Compound; Space group; Case; lab value; Method; Remark; Result
Ti₃MoCo₂Si₃; No. 38; (001)-plane biaxial strain: +2%; -; DFT-LDA; -; D(E) averaged from about 0.2 eV below to about 0.2 eV above E_F 0.633 states/eV per atom
Nb₂V₃N₅; No. 187; -; -; GGA-PBEsol; -; D(E) averaged from about 0.2 eV below to about 0.2 eV above E_F 0.173 states/eV per atom
MgMoIr₂; No. 123; -; -; optB88-vdW; -; "D(E) averaged from about 0.2 eV below to about 0.2 eV above E_F 0.600 states/eV per atom; mean Fermi velocity ⟨v_F⟩ 5.719 10⁵ m/s"
B2 ZnY; Pm-3m; -; C11 = 99.7 GPa (single crystal, single-crystal measurement), C12 = 46.5 GPa (single crystal, single-crystal measurement); optB88-vdW; -; "D(E) averaged from about 0.2 eV below to about 0.2 eV above E_F 1.165 states/eV per atom; mean Fermi velocity ⟨v_F⟩ 2.911 10⁵ m/s; G_VRH 32.38 GPa; Young's modulus (Voigt–Reuss–Hill average) 82.79 GPa; C11 92.21 GPa; C12 47.33 GPa"
NbMnRuGa; No. 216; (001)-plane biaxial strain: -4.5%; -; DFT-LDA; -; "D(E) averaged from about 0.2 eV below to about 0.2 eV above E_F 0.991 states/eV per atom; mean Fermi velocity ⟨v_F⟩ 2.471 10⁵ m/s; spin polarization near E_F -25.92 %; maximum spin magnetic moment on a single atom 0.312 μ_B; energy relative to the unstrained structure 54.24 meV/atom; mean biaxial stress (tension positive) -13.38 GPa"
VW₂Se₄Te₂; No. 156; at the lattice parameters of TaW₂Se₄Te₂; -; r²SCAN; -; "D(E) averaged from about 0.2 eV below to about 0.2 eV above E_F 0.077 states/eV per atom; spin polarization near E_F -86.23 %; maximum spin magnetic moment on a single atom 1.105 μ_B"
Ge₃Si₄; No. 12; at the lattice parameters of Pt₃Si₄; -; GGA-PBEsol; -; D(E) averaged from about 0.2 eV below to about 0.2 eV above E_F 0.406 states/eV per atom
VCo5Al2; R-3m; -; -; HSE; doubtful: the run may have ended in a false, metastable or unconverged electronic or spin state; "D(E) averaged from about 0.2 eV below to about 0.2 eV above E_F 0.295 states/eV per atom; spin polarization near E_F 14.62 %; maximum spin magnetic moment on a single atom 1.608 μ_B"
CaCoGe; No. 129; 6 GPa; -; WC; -; D(E) averaged from about 0.2 eV below to about 0.2 eV above E_F 0.681 states/eV per atom
PtCo₂Ge₂; No. 127; -; -; rSCAN; -; D(E) averaged from about 0.2 eV below to about 0.2 eV above E_F 0.617 states/eV per atom
ordered Hf₀.₅Ti₀.₅Rh₃; No. 123; (001)-plane biaxial strain: +2.4%; -; GGA-PBEsol; -; "D(E) averaged from about 0.2 eV below to about 0.2 eV above E_F 0.969 states/eV per atom; energy relative to the unstrained structure 18.02 meV/atom; mean biaxial stress (tension positive) 7.909 GPa"
Ru5CoNi2; I4/mmm; -; -; optB88-vdW; -; "D(E) averaged from about 0.2 eV below to about 0.2 eV above E_F 1.218 states/eV per atom; spin polarization near E_F -3.95 %; maximum spin magnetic moment on a single atom 1.123 μ_B"